tetragonal KLaZr2O6 (I-42m), under biaxial strain of +1.6% in the (001) plane by GGA-PBE => average electron effective mass 1.42 m_0
zinc-blende HfC (F-43m) by MS2 => volume per atom 15.8 A^3/atom
Ni2In-type Mn2Sn by GGA-PBEsol => bulk resistivity × MFP, c direction 14.99 10⁻¹⁶ Ω m²
orthorhombic FeB4, under biaxial strain of -1.5% in the (010) plane by vdW-DF-C09 => density of states N(E) averaged over approximately EF ± 0.2 eV 0.304 states/eV per atom
tetragonal Ru2PtAgAl2 (P4mm) by GGA-PBE => crystal density 10.45 g/cm^3, mean distance to the closest neighbouring atom 2.635 Å, unit-cell edge length a 2.962 Å, lattice parameter c 10.12 Å, ⟨dNN⟩ (Ag site, 13-fold coordination) 2.888 Å
alpha-SnO, under biaxial strain of +2.4% in the (001) plane by PBE+D3 (remark: without LO-TO splitting) => maximum zone-center phonon frequency (no LO-TO splitting) 411 cm⁻¹
hexagonal TiPdGe (P-62m), uniaxial strain ε = -3% along [11-20] by GGA-PBEsol => volume per atom 15.1 A^3/atom [expt.: unstrained TiPdGe (P-62m): volume 15.52 Å³/atom (293 K, diffraction)]
hexagonal Be2GaN2Cl (P-6m2) by MS2 => calculated energy band gap 1.06 eV
MgO, under biaxial strain of +4.5% in the (111) plane by PET-OMat-S+D3(BJ) (machine-learned potential) => volume per atom 10.0 A^3/atom [expt.: unstrained MgO (Fm-3m): volume 9.35 Å³/atom (300 K, diffraction)]
orthorhombic ZrTiSi4 (F222) by GGA-PBE => d_max from Zr to its first coordination shell 2.890 Å
cubic Cs2InBiF6 (Fm-3m) by GGA-PBEsol => volume per atom 22.4 A^3/atom
Hf5NbN6 (P-3m1) by r2SCAN meta-GGA => unit-cell edge length a 3.181 Å, lattice parameter c 15.57 Å, crystal density 13.02 g/cm^3, mean distance to the closest neighbouring atom 2.237 Å, shortest N nearest-neighbour distance 2.200 Å, d_max from N to its first coordination shell 2.265 Å
WMo3O8 (Pmm2) by DFT-LDA => hole eff. mass (directional harmonic avg.) 0.466 m_0
rhombohedral MgZnSe2 (R3m) by GGA-PBE => unit-cell edge length a 4.145 Å, lattice parameter c 20.36 Å, crystal density 4.072 g/cm^3, mean distance to the closest neighbouring atom 2.512 Å, shortest Zn–X distance (X any atom) 2.483 Å
trigonal NbSiC2 (P3m1) by GGA-PBE (remark: doubtful: it includes the strain energy of another functional's geometry) => E_f 0.06 eV/atom
trigonal CdGeNAs (P3m1) by PBE0 => calculated energy band gap 1.12 eV